Simulation summary

PbCu4Co6Mn2O16 (space group C2/m); r2SCAN+U; elastic shear modulus 56 GPa; modulus of elasticity 147 GPa
YAs (space group P63/mmc); r2SCAN+rVV10; E_form -1.55 eV/atom; vs experimental value: YAs (Fm-3m): formation enthalpy = -324 kJ/mol (298 K, thermochemical tables)
KLi5Nb6O12 (space group P63/mmc); r2SCAN meta-GGA; mass per unit volume 5.68 g/cm³; signed distance to the hull of all other phases (positive above) 9 meV per atom; cohesive energy of the solid 5.95 eV/atom
Hg4TeSeS2 (space group I-42m); r2SCAN+rVV10; Wulff shape elongation 1; degree of flatness of the equilibrium particle shape 1.24; area fraction of the dominant facet family in the Wulff shape 41 %; Wulff-averaged surface energy 0.29 J m⁻²; E_form (5 nm NP) -0.113 eV/atom; equilibrium morphology sphericity 0.94
Cs4PdTe2Cl2 (space group Cmmm); r2SCAN+rVV10; mass per unit volume 4.90 g/cm³; signed distance to the hull of all other phases (positive above) 27 meV per atom; cohesive energy of the solid 3.25 eV/atom
Pb4HfTi3O12 (space group R3m), (10-11) surface; r2SCAN meta-GGA; γ_surf 1.04 J m⁻²
Sc8Hf6N9 (space group R-3m); r2SCAN meta-GGA (remark: the magnetic order is undecided); maximum magnetic moment on an individual atom 0.13 Bohr magnetons; volume magnetization μ0M 0.03 T; absolute spin polarisation at the Fermi level 23 %
NaSiSe2 (space group P2/m); r2SCAN+rVV10; E_form -0.85 eV/atom
Y3Ru4Al12 (space group P63/mmc), (10-10) surface; r2SCAN meta-GGA; ΔE_ads of undissociated N2 at the r²SCAN level -1.38 eV
Sc10Zr5Ru10Ag9Si (space group I4), (001) surface; RPBE (remark: on the Ag4Si side of (001), next to Ag, Sc and Si); dissociative chemisorption energy of H2 with fragments on neighbouring sites at the RPBE level 0.08 eV
sodalite-type Ca4Al6O13; HSEsol; magnetic moment 0.00 μB/atom
Na4Li3Ag2Mg3Te8 (space group P3m1), neutral Na vacancy; r2SCAN meta-GGA; change in total cell magnetization due to one vacancy 0.00 Bohr magnetons
BaMgSb (space group I4/mmm); r2SCAN+rVV10; mass per unit volume 4.83 g/cm³; signed distance to the hull of all other phases (positive above) 87 meV per atom; cohesive energy of the solid 3.15 eV/atom; N(EF) 0.10 per eV per atom
orthorhombic Fe3B (space group Pnma), (121) surface; r2SCAN meta-GGA; work function 4.53 eV
MoTe2O7 (space group Pmn21); HSE06 hybrid DFT; calculated bandgap 3.84 eV
CsSb (space group P212121); r2SCAN+rVV10; cell volume per atom 46.4 Å^3/atom; vs experimental value: volume = 46.16 Å³/atom (diffraction)